First-principles data

Task: estimate the GGA-PBEsol result for indium niobate (InNbO4) (C2/m) (remark: without LO-TO splitting).
Answer: highest zone-center phonon frequency 882 cm⁻¹
In the lab, InNbO4 (P2/c) shows a highest zone-centre phonon of 817 cm⁻¹ (powder, Raman spectroscopy).

Q: What does r²SCAN give for CuNi2Co3 (P4/mmm)?
A: The formation energy is 0.03 eV per atom.

Q: What does HISS give for Ag4CuAu3Bi4 (I-42m)?
A: The density of states within about 0.4 eV of the Fermi level is 0.256 states/eV per atom.

Task: estimate the Stillinger-Weber (force field) result for CdZn3SeS2Te (Cm).
Answer: bulk modulus 77 GPa

Task: estimate the PBEsol+SOC result for wolframite-type nickel tungstate (remark: not the ground state).
Answer: net magnetic moment 0.33 μB per atom

Task: estimate the r²SCAN result for RbLiZnO2 (I-4m2).
Answer: volume 14.0 Å³ per atom

Q: What does r2SCAN+SOC give for Ta3Nb3As3Sb2P (C2) (-1.5% biaxial strain in the (001) plane)?
A: The volume is 18.0 Å³ per atom.

Task: estimate the SCAN+rVV10 result for Fr2MnCdBrCl5 (Cm) (remark: doubtful).
Answer: hole mass (harmonic mean over directions) 6.753 m_e

Task: estimate the r²SCAN result for AcSCl (F-43m) (+0.5% biaxial strain in the (111) plane).
Answer: computed band gap 4.11 eV

Task: estimate the GGA-PBEsol result for Sr8BaLaZn2 (I4/mmm).
Answer: bulk modulus 16 GPa

Q: What does GGA-PBEsol give for In3Ga2AlSb6 (C222)?
A: The volume is 31.6 Å³ per atom.

Task: estimate the HSE result for NaMnSb (P4/nmm) (uniaxially strained by -1.5% along [100]).
Answer: net magnetic moment 0.00 μB per atom